Calculated properties

| Formula | Symmetry | Functional | Result | experimental value |
|---|---|---|---|---|
| Zn2Cu3Mg | P63/mmc, hexagonal | r2SCAN | stiffness coefficient c11 189 GPa; stiffness coefficient c12 98.2 GPa; stiffness coefficient c13 58.5 GPa; stiffness coefficient c33 132 GPa; stiffness coefficient c44 45.3 GPa | - |
| ZrScSr2O6 | C2/m, monoclinic | HSE06 | calculated band gap in one spin channel 5.92 eV | - |
| Ba3TiMoO8 | R3m | r2SCAN | formation energy per atom -3.03 eV per atom | - |
| half-Heusler ScNiSb | F-43m | HSE06 | calculated bandgap energy 0.39 eV | band gap 0.38 eV (Arrhenius fit of resistivity) |